formula; space group; case; theory; remark; volume [Å³/atom]; measured
Ag₂InBi₃; Amm2, #38; -; DFT-PBEsol; -; 25.5; -
SnGeO₄; Cmmm, #65; -; DFT-PBEsol; -; 10.8; -
CdHgZn₂Te₄; Pm, #6; (001) in-plane biaxial strain of -1.2%; DFT-HSE06; -; 31.7; -
LaTaN₂O; Fmmm, #69; (100) in-plane biaxial strain of +0.5%; PET-OMAD-S (machine-learned potential); -; 13.1; -
Lu₂WMo; P4mm, #99; (100) in-plane biaxial strain of -1%; DFT-r2SCAN; -; 21.2; -
Sc₂CrCo₃; R3̄m, #166; -; DFT-HSE06; -; 13.3; -
SnHgSe2; P3m1; -; rev-vdW-DF2; -; 31.3; -
BAl4As4Sb; I-4m2; -; PET-OMat-S (machine-learned potential); -; 22.7; -
Zr₂TiCo₃Cu₆; Fmmm, #69; -; DFT-r2SCAN; -; 12.9; -
MnCoNi₁₄; Amm2, #38; -; MEAM (force field); -; 11.0; -
Ag₂CdSiS₂Se₂; C2, #5; -; DFT-r2SCAN; -; 23.8; -
InAuSb; F4̄3m, #216; -; DFT (LDA); -; 24.5; -
Nb₆Cr₅Ni; Immm, #71; -; DFT-PBEsol; -; 14.3; -
TaS₂; R3̄m, #166; ε_[112̄0] = -2%, uniaxial; r2SCAN+D3(BJ); -; 19.5; unstrained TaS2 (Fmm2): volume = 35.06 Å³/atom (diffraction)
HfPtVS₆; P312, #149; -; rev-vdW-DF2; -; 19.6; -
WMoIr₂Co₄; Amm2, #38; (001) in-plane biaxial strain of +1%; MACE-MPA-0 (machine-learned potential); -; 12.9; -
Ba₂CdBi₂; Cmc2₁, #36; -; DFT-r2SCAN; -; 40.3; -
Co2SiGe; P21; -; SevenNet-0 (machine-learned potential); -; 11.7; -
CdO; Fm-3m; -2% biaxial strain in the (001) plane; revTPSS; -; 13.0; unstrained CdO (Fm-3m): volume = 12.94 Å³/atom (diffraction)
C₂₀H₂₀S₂; P1̄, #2; at 2 GPa; HSE06+D3(BJ); -; 8.3; C20H20S2 (P-1) at ambient pressure: volume = 10.03 Å³/atom (300 K, diffraction)
IrNiCu₃Al₅; Cm, #8; -; DFT-PBEsol; -; 13.7; -
In₅BAs₄Sb₂; P3m1, #156; -; r2SCAN+SOC; -; 28.3; -
Zr₃Nb₄N₇; R3̄m, #166; at 6 GPa; DFT-PBEsol; -; 10.8; -
MgFePd6; P4/mmm; +2% biaxial strain in the (001) plane; DFT-PBEsol; -; 14.6; -
hexagonal CrSi₂; -; ε_[112̄0] = +2%, uniaxial; DFT-HSE06; -; 11.6; unstrained CrSi2 (P6422): volume = 12.02 Å³/atom (diffraction)
Lu₉ZnGa₂; Cmmm, #65; -; SevenNet-0 (machine-learned potential); doubtful: it relaxed to a cell whose proportions differ from the given one's by over 8%; 25.7; -
VMoWReSe₈; Pmm2, #25; -; rVV10; -; 21.0; -
La₄Zn₂Al; R3̄m, #166; -; DFT-HSE06; -; 29.5; -
Sc₅Co₄Ge; P4/mmm, #123; -; DFT-r2SCAN; -; 16.2; -
Ta5NbMo6; Immm; -1.5% biaxial strain in the (100) plane; DFT-PBEsol; -; 16.1; -
Y₂SnTe₄; Cm, #8; at 0.5 GPa; DFT-PBEsol; -; 32.9; -
tetragonal FeSi₂; -; -; WC; -; 12.4; volume = 12.47 Å³/atom (diffraction)